Simulation summary

[MACE-MPA-0 (machine-learned potential)] W3SeO12 (C2): isotropic shear modulus μ (Hill approximation) = 84.45 GPa, VRH Young's modulus = 205.6 GPa, highest Gamma-point phonon wavenumber of the calculated cell = 982.7 cm⁻¹, mixing enthalpy with respect to P6322 SeO3 and P6322 WO3 = -4.583 meV per atom, ν (Hill average) = 0.217, longitudinal wave velocity of the polycrystalline aggregate = 5.657 km s⁻¹
[PET-MAD-S 1.6 (machine-learned potential)] Nb8CN4 (P4/mmm, tetragonal): isotropic shear modulus μ (Hill approximation) = 86.03 GPa, VRH Young's modulus = 230.2 GPa, elastic stiffness c11 = 431.8 GPa, elastic stiffness c12 = 137.8 GPa, elastic stiffness c13 = 155.7 GPa, elastic stiffness c33 = 374.1 GPa
[GGA-PBEsol] ScGa2F9 (P-3m1): isotropic shear modulus μ (Hill approximation) = 51.31 GPa, VRH Young's modulus = 133.4 GPa, highest Gamma-point phonon wavenumber of the calculated cell = 673.4 cm⁻¹, transverse elastic wave velocity in the polycrystal = 3.874 km s⁻¹, elastic Debye temperature θ_D = 529.7 K
[MACE-MPA-0 (machine-learned potential)] Ti2Co3Ir (R-3m, rhombohedral): isotropic shear modulus μ (Hill approximation) = 77.61 GPa, VRH Young's modulus = 207.5 GPa, highest Gamma-point phonon wavenumber of the calculated cell = 369.4 cm⁻¹, ν (Hill average) = 0.337, longitudinal wave velocity of the polycrystalline aggregate = 5.709 km s⁻¹, transverse elastic wave velocity in the polycrystal = 2.831 km s⁻¹
[MACE-MPA-0 (machine-learned potential)] Cs3RbAu4O4 (Imm2, orthorhombic): isotropic shear modulus μ (Hill approximation) = 8.99 GPa, VRH Young's modulus = 23.88 GPa, highest Gamma-point phonon wavenumber of the calculated cell = 486.3 cm⁻¹, mixing enthalpy with respect to I4/mmm RbAuO and I4/mmm CsAuO = 4.559 meV per atom, ν (Hill average) = 0.329, longitudinal wave velocity of the polycrystalline aggregate = 2.300 km s⁻¹
[PET-OMat-S (machine-learned potential)] CdZn4S3Se2 (I-4m2, tetragonal): isotropic shear modulus μ (Hill approximation) = 26.53 GPa, VRH Young's modulus = 69.42 GPa, elastic stiffness c11 = 102.3 GPa, elastic stiffness c12 = 28.40 GPa, elastic stiffness c13 = 49.55 GPa, elastic stiffness c33 = 84.17 GPa
[PBEsol+D3(BJ)] KMgSbCl6 (P312, trigonal) (remark: doubtful: it relaxed to a cell whose proportions differ from the given one's by over 8%): isotropic shear modulus μ (Hill approximation) = 6.76 GPa, VRH Young's modulus = 18.82 GPa, elastic stiffness c11 = 46.73 GPa, elastic stiffness c12 = 33.53 GPa, elastic stiffness c13 = 21.13 GPa, elastic stiffness c33 = 30.95 GPa
[SevenNet-l3i5 (machine-learned potential)] Li3Al2GaS6 (Cm, monoclinic): isotropic shear modulus μ (Hill approximation) = 15.84 GPa, VRH Young's modulus = 43.56 GPa, highest Gamma-point phonon wavenumber of the calculated cell = 450.2 cm⁻¹, mixing enthalpy with respect to R3m LiAlS2 and R3m LiGaS2 = -3.000 meV per atom, ν (Hill average) = 0.375, longitudinal wave velocity of the polycrystalline aggregate = 5.516 km s⁻¹
[MACE-MPA-0 (machine-learned potential)] V4Ni2Pd (Cmmm, orthorhombic): isotropic shear modulus μ (Hill approximation) = 78.43 GPa, VRH Young's modulus = 204.0 GPa, highest Gamma-point phonon wavenumber of the calculated cell = 352.6 cm⁻¹, mixing enthalpy with respect to P6/mmm V4Ni3 and P6/mmm V4Pd3 = 7.964 meV per atom, ν (Hill average) = 0.300, longitudinal wave velocity of the polycrystalline aggregate = 5.926 km s⁻¹
[r²SCAN] Ga4B2N4AsP (Cm, monoclinic): isotropic shear modulus μ (Hill approximation) = 113.0 GPa, VRH Young's modulus = 278.3 GPa, mixing enthalpy with respect to Imm2 Ga2BN2P and Imm2 Ga2BN2As = 1.629 meV per atom, ν (Hill average) = 0.231, H_V (empirical estimate) = 17.06 GPa, longitudinal wave velocity of the polycrystalline aggregate = 7.746 km s⁻¹
[MACE-MPA-0 (machine-learned potential)] TiVCrMn (F-43m, cubic): isotropic shear modulus μ (Hill approximation) = 72.01 GPa, VRH Young's modulus = 191.9 GPa, elastic stiffness c11 = 356.7 GPa, elastic stiffness c12 = 107.9 GPa, elastic stiffness c44 = 49.11 GPa, ν (Hill average) = 0.332
[PET-OMat-S (machine-learned potential)] ZrTiSn (I4/mmm, tetragonal): isotropic shear modulus μ (Hill approximation) = 50.89 GPa, VRH Young's modulus = 131.7 GPa, elastic stiffness c11 = 138.7 GPa, elastic stiffness c12 = 96.66 GPa, elastic stiffness c13 = 73.29 GPa, elastic stiffness c33 = 195.8 GPa
[GAM] ordered Sr0.75Ca0.25S (Cmmm, orthorhombic): isotropic shear modulus μ (Hill approximation) = 33.50 GPa, VRH Young's modulus = 81.88 GPa, ν (Hill average) = 0.222, longitudinal wave velocity of the polycrystalline aggregate = 5.334 km s⁻¹, transverse elastic wave velocity in the polycrystal = 3.187 km s⁻¹, elastic Debye temperature θ_D = 349.4 K
[PET-OMat-S (machine-learned potential)] SrGaAlS4 (P4/nbm): isotropic shear modulus μ (Hill approximation) = 20.12 GPa, VRH Young's modulus = 50.32 GPa, elastic stiffness c11 = 53.99 GPa, elastic stiffness c12 = 20.33 GPa, elastic stiffness c13 = 14.56 GPa, elastic stiffness c33 = 104.6 GPa
[MEAM (force field)] Pd3Ni2 (C2/c, monoclinic): isotropic shear modulus μ (Hill approximation) = 56.25 GPa, VRH Young's modulus = 153.5 GPa, ν (Hill average) = 0.365, longitudinal wave velocity of the polycrystalline aggregate = 4.954 km s⁻¹, transverse elastic wave velocity in the polycrystal = 2.285 km s⁻¹, elastic Debye temperature θ_D = 322.2 K
[rVV10] BiSb3S2Se4 (Pm, monoclinic): isotropic shear modulus μ (Hill approximation) = 21.92 GPa, VRH Young's modulus = 54.77 GPa, highest Gamma-point phonon wavenumber of the calculated cell = 206.8 cm⁻¹, mixing enthalpy with respect to R-3m Bi2SSe2 and R-3m Sb2SSe2 = 0.560 meV per atom, ν (Hill average) = 0.249
[PET-MAD-S 1.6 (machine-learned potential)] Ti3Ru4Zn (R-3m): isotropic shear modulus μ (Hill approximation) = 81.45 GPa, VRH Young's modulus = 212.2 GPa, elastic stiffness c11 = 279.7 GPa, elastic stiffness c12 = 121.8 GPa, elastic stiffness c13 = 135.6 GPa, elastic stiffness c33 = 265.6 GPa
[MACE-MPA-0+D3(BJ) (machine-learned potential)] Ti6In2Se (Fm-3m, cubic): isotropic shear modulus μ (Hill approximation) = 38.90 GPa, VRH Young's modulus = 105.4 GPa, elastic stiffness c11 = 150.4 GPa, elastic stiffness c12 = 105.9 GPa, elastic stiffness c44 = 56.52 GPa, highest Gamma-point phonon wavenumber of the calculated cell = 342.6 cm⁻¹
[PET-OMAD-S (machine-learned potential)] PdCu4 (I4/m, tetragonal): isotropic shear modulus μ (Hill approximation) = 47.80 GPa, VRH Young's modulus = 130.4 GPa, elastic stiffness c11 = 212.4 GPa, elastic stiffness c12 = 123.4 GPa, elastic stiffness c13 = 143.9 GPa, elastic stiffness c33 = 188.2 GPa
[PET-MAD-S 1.6 (machine-learned potential)] ScAlInTe4 (Imma, orthorhombic): isotropic shear modulus μ (Hill approximation) = 18.68 GPa, VRH Young's modulus = 49.42 GPa, highest Gamma-point phonon wavenumber of the calculated cell = 276.5 cm⁻¹, mixing enthalpy with respect to Imma ScIn2Te4 and Imma ScAl2Te4 = 3.082 meV per atom, ν (Hill average) = 0.323, longitudinal wave velocity of the polycrystalline aggregate = 3.682 km s⁻¹
[r²SCAN] ordered Mo0.75W0.25 (Fm-3m, cubic): isotropic shear modulus μ (Hill approximation) = 135.6 GPa, VRH Young's modulus = 350.8 GPa, mixing energy relative to Mo and W in the Im-3m structure = -3.724 meV per atom, ν (Hill average) = 0.294, longitudinal wave velocity of the polycrystalline aggregate = 6.104 km s⁻¹, transverse elastic wave velocity in the polycrystal = 3.298 km s⁻¹
[MACE-MPA-0 (machine-learned potential)] ordered Co3Si1.5Ge0.5 (Cm, monoclinic): isotropic shear modulus μ (Hill approximation) = 79.80 GPa, VRH Young's modulus = 210.9 GPa, highest Gamma-point phonon wavenumber of the calculated cell = 377.2 cm⁻¹, mixing enthalpy with respect to P-3m1 Co3Si2 and P-3m1 Co3Ge2 = 5.640 meV per atom, ν (Hill average) = 0.321, longitudinal wave velocity of the polycrystalline aggregate = 6.529 km s⁻¹
[GGA-PBEsol] Cs2AgCl (Cmcm, orthorhombic): isotropic shear modulus μ (Hill approximation) = 5.40 GPa, VRH Young's modulus = 13.75 GPa, ν (Hill average) = 0.273, longitudinal wave velocity of the polycrystalline aggregate = 2.078 km s⁻¹, transverse elastic wave velocity in the polycrystal = 1.161 km s⁻¹, elastic Debye temperature θ_D = 110.3 K
[rVV10] ordered SnS1.6Se0.4 (C2/m, monoclinic): isotropic shear modulus μ (Hill approximation) = 19.72 GPa, VRH Young's modulus = 49.96 GPa, ν (Hill average) = 0.267
[PET-OMat-S (machine-learned potential)] MnNbO4 (I-4m2, tetragonal) (remark: doubtful: it relaxed to a cell whose proportions differ from the given one's by over 8%): isotropic shear modulus μ (Hill approximation) = 46.35 GPa, VRH Young's modulus = 126.3 GPa, elastic stiffness c11 = 311.0 GPa, elastic stiffness c12 = 114.0 GPa, elastic stiffness c13 = 106.5 GPa, elastic stiffness c33 = 169.1 GPa
[GGA-PBEsol] MgIn2SnO6 (R3): isotropic shear modulus μ (Hill approximation) = 71.59 GPa, VRH Young's modulus = 186.3 GPa, elastic stiffness c11 = 280.5 GPa, elastic stiffness c12 = 133.1 GPa, elastic stiffness c13 = 96.02 GPa, elastic stiffness c33 = 216.7 GPa
[GGA-PBEsol] zircon-type YVO4: isotropic shear modulus μ (Hill approximation) = 50.69 GPa, VRH Young's modulus = 135.5 GPa, elastic stiffness c11 = 248.0 GPa, elastic stiffness c12 = 50.60 GPa, elastic stiffness c13 = 87.21 GPa, elastic stiffness c33 = 316.1 GPa; vs measured: Young's modulus = 133 GPa, C11 = 244.5 GPa (zircon, 300 K, ultrasonic), C12 = 48.9 GPa, C13 = 81.2 GPa, C33 = 313.7 GPa (zircon, 300 K, ultrasonic)
[PET-OMAD-S (machine-learned potential)] Sc3Si5 (P-62m, hexagonal): isotropic shear modulus μ (Hill approximation) = 75.41 GPa, VRH Young's modulus = 181.2 GPa, elastic stiffness c11 = 202.6 GPa, elastic stiffness c12 = 49.25 GPa, elastic stiffness c13 = 55.64 GPa, elastic stiffness c33 = 183.4 GPa
[r²SCAN] Ga3AlP2As2 (Fmm2, orthorhombic): isotropic shear modulus μ (Hill approximation) = 51.30 GPa, VRH Young's modulus = 127.1 GPa, ν (Hill average) = 0.239, H_V (empirical estimate) = 7.747 GPa, longitudinal wave velocity of the polycrystalline aggregate = 5.879 km s⁻¹, transverse elastic wave velocity in the polycrystal = 3.444 km s⁻¹
[MACE-MPA-0 (machine-learned potential)] SrIn2Ge2O8 (P-3, trigonal): isotropic shear modulus μ (Hill approximation) = 20.76 GPa, VRH Young's modulus = 56.75 GPa, elastic stiffness c11 = 114.6 GPa, elastic stiffness c12 = 61.27 GPa, elastic stiffness c13 = 48.44 GPa, elastic stiffness c33 = 97.96 GPa
[PET-MAD-S 1.6 (machine-learned potential)] ZnCd2Hg4STe6 (Cm): isotropic shear modulus μ (Hill approximation) = 14.67 GPa, VRH Young's modulus = 39.39 GPa, highest Gamma-point phonon wavenumber of the calculated cell = 232.2 cm⁻¹, mixing enthalpy with respect to Cm Cd3Hg4STe6 and Cm Zn3Hg4STe6 = -1.609 meV per atom, ν (Hill average) = 0.343, longitudinal wave velocity of the polycrystalline aggregate = 2.998 km s⁻¹
[MACE-MPA-0 (machine-learned potential)] SrMg2In6 (Immm): isotropic shear modulus μ (Hill approximation) = 10.34 GPa, VRH Young's modulus = 28.10 GPa, ν (Hill average) = 0.360, longitudinal wave velocity of the polycrystalline aggregate = 2.967 km s⁻¹, transverse elastic wave velocity in the polycrystal = 1.389 km s⁻¹, elastic Debye temperature θ_D = 152.6 K